DFT results

Formula, Space group, System, lab value, Functional, Result
monoclinic YScSi₂O₇, C2, -1% uniaxial strain along [100], -, GGA-PBEsol, maximum first-shell bond length around scandium 2.143 Å; average Poisson strain 0.367 %
tetragonal SrTiO₃, I4/mcm, -3.6% biaxial strain in the (001) plane, "unstrained SrTiO3 (I4/mcm): electron mass 1.5 m_e (single crystal, quantum oscillations)", PW91, conduction-band effective mass 0.73 m_e
trigonal ordered MoS₀.₅Se₁.₅, P3m1, +4.5% shear strain between [1-100] and [11-20], -, PBE+D3(BJ), mean nearest-neighbour distance 2.469 Å; distance from sulfur to the closest atom in its first coordination shell 2.395 Å; maximum first-shell bond length around sulfur 2.429 Å
rhombohedral TiWCN, R3m, -, -, PET-OMAD-S (machine-learned potential), lowest ω_opt(Γ) (< 0 if imaginary) 193.9 cm⁻¹